DFT (r2SCAN) gives tetragonal Sr3VMoO7 (space group I4mm) (remark: doubtful) a magnetic moment per atom of 0.01 Bohr magnetons per atom.
hybrid DFT (HSE06) gives Janus SnSSe (space group P3m1) (uniaxial ε_[11-20] = +3.6%, ε⊥ = 0) a theoretical band gap of 1.27 eV. When SnSSe (alloy, P-3m1) is measured, the band gap is 1.59 eV (nanostructure, diffuse reflectance).
PET-OMAD-S (machine-learned potential) predicts that wurtzite BN (+2.4% biaxial strain in (0001), no Poisson relaxation) (remark: without LO-TO splitting) has a highest phonon wavenumber at q = 0 (without LO–TO splitting) of 1080 cm^-1. When unstrained BN (hexagonal, AA' stacking, P63/mmc) is measured, the highest zone-centre phonon is 1366 cm⁻¹ (Raman spectroscopy).
PET-MAD-S 1.6 (machine-learned potential) gives rhombohedral HgZnSSe (space group R3m) (remark: without LO-TO splitting) a highest phonon wavenumber at q = 0 (without LO–TO splitting) of 289 cm^-1.
AM05 gives In4NPAs2 (space group P1) (P1 order with 58% unlike pairs) a volume per atom of 24.5 Å³ per atom.
PW91 predicts that orthorhombic ScFeRh (space group Imma) ((001) plane strained biaxially by +3%) has a D(E) averaged from about 0.2 eV below to about 0.2 eV above EF of 0.762 states/eV per atom, a DOS spin polarization near EF of -10.38 % and a largest local magnetic moment (spin contribution) of 2.516 Bohr magnetons.
DFT-PBE predicts that orthorhombic ordered Hf0.5Ti0.5O2 (space group Pmmm) (+1.5% [010] uniaxial strain) has a hole effective mass (harmonic mean over directions) of 2.578 m0, a total energy per atom referenced to zero strain of 2.856 meV/atom and a uniaxial normal stress (compression negative) of 5.458 GPa.
DFT (LDA) gives orthorhombic RuWCN (space group Pmn2_1) a D(E) averaged from about 0.2 eV below to about 0.2 eV above EF of 0.398 states/eV per atom.
rev-vdW-DF2 gives orthorhombic CuBiH4 (space group Cmmm) a formation enthalpy of 0.51 eV/atom.
WC gives tetragonal Ba2Sb (space group I4/mmm) (under +3.6% shear between [110] and [001]) a D(E) averaged from about 0.2 eV below to about 0.2 eV above EF of 0.608 states/eV per atom.
PET-MAD-S 1.6 (machine-learned potential) predicts that trigonal ordered HgS0.5Se0.5 (space group P3m1) has a volume per atom of 28.0 Å³ per atom.
PET-OMat-S (machine-learned potential) gives PtCo2Si6 (space group Immm) a minimum optical phonon frequency ω_min at the Γ point (imaginary modes negative) of 96.62 cm^-1.
PET-OMat-S (machine-learned potential) gives monoclinic AuSi2Sb2 (space group C2/c) (remark: doubtful: it relaxed to a cell whose proportions differ from the given one's by over 8%) a formation enthalpy of 0.14 eV/atom.
MACE-MPA-0+D3(BJ) (machine-learned potential) gives rhombohedral MgGeN2 (space group R3m) ((0001) plane strained biaxially by +0.8%) a total energy per atom referenced to zero strain of 1.480 meV/atom and a half-trace of the in-plane stress tensor (compression negative) of 2.405 GPa.
DFT-PBEsol predicts that Li4Fe4As3Bi (space group P4mm) (no spin) has a lattice parameter a of 5.409 Å, a lattice parameter c of 6.204 Å, a mass density of 6.265 g/cm^3 and a mean nearest-neighbour distance of 2.477 Å.
DFT-PBE predicts that monoclinic Y2TaAsO8 (space group Cm) has a lattice parameter a of 14.77 Å, a b-axis length of 3.806 Å, a lattice parameter c of 5.321 Å, a mass density of 6.247 g/cm^3, a mean nearest-neighbour distance of 1.950 Å and a β (conventional cell) of 93.56 degrees.